When Sn2GeSi in Cm is calculated with GGA-PBE, the shortest Si–neighbor distance in the first coordination shell is 2.363 Å and the maximum first-shell Si–neighbour separation r_max is 2.664 Å. When Ba2ZrTiO6 in Pmm2 (-1.5% biaxial strain in the (001) plane) is calculated with MACE-MPA-0 (machine-learned potential), the cell volume per atom is 14.3 Å³ per atom. When ZrGe2SiS8 in C2/m is calculated with DFT-LDA, the density ρ is 3.900 g/cc, the average nearest-neighbor distance ⟨dNN⟩ is 2.315 Å, the a-axis lattice constant is 11.09 Å, the lattice parameter b is 7.307 Å, the unit cell dimension c is 5.475 Å and the β (conventional cell) is 90.80 deg. We ran HSE06 hybrid DFT on ordered Hf0.5Ti0.5O2 in Pmc2_1 and found that its calculated VBM–CBM gap is 4.34 eV. Measurements on Hf0.5Ti0.5O2 (orthorhombic, Pbcn) find an optical gap of 3.42 eV (film, annealed, indirect allowed transition, XPS Hf:Ti 0.38:0.62, optical absorption). We ran GGA-PBE on Cs3KAg2Bi2 in Pm and found that its CBM effective mass is 0.18 m₀. We ran GGA-PBEsol on ordered ScIn0.5Ga0.5S3 in Cm (-1% isotropic strain within the (001) plane) (remark: doubtful) and found that its CBM effective mass is 0.55 m₀. We ran rSCAN on alpha-germanium telluride and found that its cell volume per atom is 27.9 Å³ per atom. Experiment gives GeTe (Fm-3m) a volume of 26.81 Å³/atom (diffraction). We ran GGA-PBEsol on hafnia in P4_2/nmc (+1.6% isotropic strain within the (001) plane) and found that its a-axis lattice constant is 3.609 Å, its unit cell dimension c is 5.100 Å, its density ρ is 10.52 g/cc, its average nearest-neighbor distance ⟨dNN⟩ is 2.073 Å, its shortest Hf–neighbor distance in the first coordination shell is 2.073 Å and its maximum first-shell Hf–neighbour separation r_max is 2.073 Å. In the lab, unstrained HfO2 (phase not stated) shows a density of 10 g/cm³. We ran WC on Cu4Pt in Immm (+0.8% isotropic strain within the (001) plane) and found that its mean density of states in a window of roughly ±0.2 eV centred on EF is 0.350 states/eV per atom. When NbO4V in I-4m2 (-0.5% isotropic strain within the (001) plane) is calculated with GGA-PBEsol, the cell volume per atom is 11.9 Å³ per atom. We ran r2SCAN meta-GGA on Co6MoTi in P-6m2 (+2.4% biaxial strain in (0001), no Poisson relaxation) and found that its mean density of states in a window of roughly ±0.2 eV centred on EF is 0.862 states/eV per atom and its mean in-plane stress σ∥ (positive = tensile) is 13.31 GPa. When MoSi2-type Al2Fe in I4/mmm is calculated with GGA-PBEsol (remark: without LO-TO splitting), the maximum zone-center phonon frequency (no LO-TO splitting) is 471 cm^-1. When BrCl2CsPb in P4/mmm ([001] axis strained uniaxially by +0.75%) is calculated with GW (G₀W₀@PBE), the calculated VBM–CBM gap is 2.71 eV. When unstrained BrCl2CsPb (alloy, Pnma) is measured, the band gap is 2.88 eV. When KLaO6Ti2 in Amm2 (sheared by +2.4% between the [001] and [100] axes) is calculated with r2SCAN+rVV10, the CBM effective mass is 1.01 m₀. We ran PET-MAD-S 1.6 (machine-learned potential) on Mo2TaW2 in Cm and found that its modulus of rigidity (Hill average) is 100.4 GPa, its Hill-averaged Young's modulus is 258.7 GPa, its Poisson's ratio (Voigt–Reuss–Hill average) is 0.288, its longitudinal acoustic velocity (polycrystalline average) is 4.715 km s⁻¹, its transverse elastic wave velocity in the polycrystal is 2.573 km s⁻¹ and its θD^el is 337.6 K. We ran GGA-PBEsol on RbNb2O5 in Cmmm (-0.75% biaxial strain in the (001) plane) and found that its mean density of states in a window of roughly ±0.2 eV centred on EF is 0.199 states/eV per atom, its strain energy is 2.213 meV atom⁻¹ and its mean in-plane stress σ∥ (positive = tensile) is -3.517 GPa. We ran MACE-MPA-0 (machine-learned potential) on Co12TaTi3 in R-3m and found that its bulk modulus B0 is 197 GPa. We ran vdW-DF-cx on Sn3Te8Ti in R-3m and found that its mean density of states in a window of roughly ±0.4 eV centred on EF is 0.734 states/eV per atom. We ran PBE+U on Co15Eu2Ga2 in R-3m and found that its formation enthalpy is 0.03 eV per atom. We ran rigid-ion Morse (force field) on tetragonal germania (+2% isotropic strain within the (001) plane) and found that its strain energy is 10.84 meV atom⁻¹ and its mean in-plane stress σ∥ (positive = tensile) is 8.762 GPa. We ran GGA-PBEsol on alpha-titanium (remark: without LO-TO splitting) and found that its maximum zone-center phonon frequency (no LO-TO splitting) is 197 cm^-1. We ran HSE06 hybrid DFT on TiOsTe in F-43m and found that its calculated VBM–CBM gap is 1.32 eV. When AgAlO8Pt3 in R3m (+2% isotropic strain within the (0001) plane) is calculated with GGA-PBEsol (remark: doubtful), the harmonic average of the effective mass of holes over crystal directions is 4.707 m₀. We ran MACE-MPA-0 (machine-learned potential) on CdHgTe3Zn in P3m1 and found that its cell volume per atom is 34.5 Å³ per atom. When a sheet of ordered W0.5Mo0.5S2 (εyy = +2%, other strain components zero, y in-plane and ⊥ shortest lattice vector) is calculated with r2SCAN meta-GGA, the CBM effective mass is 0.35 m₀. We ran GGA-PBEsol on wurtzite ZnSe in P63mc and found that its bulk modulus B0 is 65 GPa. In experiments on ZnSe (F-43m), the bulk modulus is 62.4 GPa. We ran GGA-PBEsol on CoIn3 in P4_2/mnm (-0.75% isotropic strain within the (001) plane) and found that its cell volume per atom is 19.9 Å³ per atom. Experimentally, unstrained CoIn3 (P42/mnm) has a volume of 20.68 Å³/atom (diffraction). We ran GGA-PBEsol on wolframite-type scandium tantalate (-0.8% isotropic strain within the (100) plane) and found that its strain energy is 1.158 meV atom⁻¹ and its mean in-plane stress σ∥ (positive = tensile) is -1.717 GPa. We ran GGA-PBEsol on B2Co3Pd in Fmm2 (+3% uniaxial deformation along [001], cell otherwise fixed) and found that its net magnetization is 0.50 μB per atom. When zinc blende aluminum arsenide is calculated with SCAN, the CBM effective mass is 0.31 m₀. In experiments on AlAs (F-43m), the electron mass is 0.71 m_e (low temperature). We ran DFT-LDA on In2Fe2CSe in P4mm (-0.8% biaxial strain in the (001) plane) and found that its calculated VBM–CBM gap is 0.00 eV. When CoNiRuSi6 in I4mm is calculated with PET-OMat-S (machine-learned potential) (remark: without LO-TO splitting), the maximum zone-center phonon frequency (no LO-TO splitting) is 360 cm^-1.